First-principles data

HSE06@PBE predicts that a sheet of SnGe3S2Se2 (Pm) (1 layer) has a calculated smallest direct gap of 1.845 eV.

PBEsol predicts that a (100)-oriented film of SiO2 (approximately 8 Å thick, with S on the outermost O sites) has an electron affinity of 3.48 eV.

PBEsol gives Ni2NH (P-4m2) a density of states within about 0.4 eV of the Fermi level of 0.340 states/eV per atom.

PBE predicts that Au3CuSn4 (C2/m) has a volume of 22.7 Å³ per atom.

PBEsol gives a (0 1 0) slab of InScN2 (Cm) (8.9 Å thin film) a mean distance to the nearest neighbour of 2.065 Å, a distance between the film's outermost nuclei of 7.051 Å and a shortest distance between two atoms of 1.962 Å.

PBEsol predicts that Ti3CN2 (I4/mmm) has a density of states within about 0.2 eV of the Fermi level of 0.343 states/eV per atom.

PBE gives P substituting for Ge in Ge (P-3m1) (1 in 36) (remark: doubtful: it includes the strain energy of another functional's geometry) a substitution energy of 0.37 eV.

PET-OMat-S (machine-learned potential) gives Pd3Ni5 (Pm) a formation energy of 0.08 eV per atom.

LDA gives K5Ba2Sb3 (I4/mmm) (remark: doubtful: it includes the strain energy of another functional's geometry) a formation energy of -0.62 eV per atom.

PBEsol predicts that ThCoSn (P-62m) has a formation energy of -0.57 eV per atom.

PET-OMat-S (machine-learned potential) predicts that a free-standing 2D crystal of In4TeSeS2 (Pm) (thickness 1 layer) (remark: doubtful: it includes the strain energy of another functional's geometry) has a formation energy of -0.47 eV per atom.

PBEsol predicts that a (10-10) film of NiTe2 (about 10 Å thick, with I for the outermost Te) has a density of states within about 0.2 eV of the Fermi level of 0.465 states/eV per atom.

PBE0@PBE gives a free-standing 2D crystal of CdSnS2 (R3m) (number of layers: 2) (remark: doubtful) an electron affinity of 5.05 eV.

rev-vdW-DF2 predicts that the neutral Mo_Se defect in MoSeTe (P-3m1) (24-atom supercell, +1.2% in-plane biaxial strain, (0001)-oriented in the ordered crystal's frame, pure-element reservoirs) has a formation energy of 4.68 eV.

PBE predicts that the (001) surface of Li2TiF6 (P42/mnm) (13.6 Å film) has a surface energy of 0.21 J/m².

PBE predicts that a (0 0 1) slab of CdAs (Pbca) (4.1 Å thin film) has an ionization potential of 4.58 eV.

PBE predicts that a (11-20) slab of wurtzite SiC (H-passivated thin film, t = 4.6 Å) has a surface energy relative to the bulk and H2 molecules of -0.035 J/m².

Experimentally, MnCoP (Pnma) has a saturation moment per atom of 1 μB (approximate). PW91 predicts that MnCoP (Pnma) has a net magnetic moment of 0.94 μB per atom.

Experiment gives bulk PtSb (B8_1, P63/mmc) a band gap of 0 eV (a metal, no gap). WC predicts that the (10-10) surface of NiAs-type PtSb (P63/mmc) (11.0 Å film) has a calculated band gap of 0.00 eV.

r²SCAN gives a (1 0 0) slab of Ni2GeSi (P21) (9.2 Å thin film) a density of states within about 0.2 eV of the Fermi level of 0.337 states/eV per atom.

PBE gives the C_N defect (next to 3 Al and 3 Sc) in YScAlN3 (P3m1) (1 in every 12 substituted) (remark: doubtful) a largest spin moment on one atom of 0.372 μB.

As measured, bulk PbBr2 (Pnma) has an optical gap of 3.97 eV (8 K, polarized reflectance). LDA predicts that a free-standing 2D crystal of PbBr2 (Cmce) (number of layers: 2) has a calculated band gap of 2.47 eV.

HSE06 gives W4CrMoN6 (P1) a largest spin moment on one atom of 2.786 μB.

PBEsol gives a (1 0 0) slab of InGa2PAs2 (I-4m2) (6.1 Å thin film) a mean distance to the nearest neighbour of 2.446 Å, a distance between the film's outermost nuclei of 4.715 Å and a shortest distance between two atoms of 2.358 Å.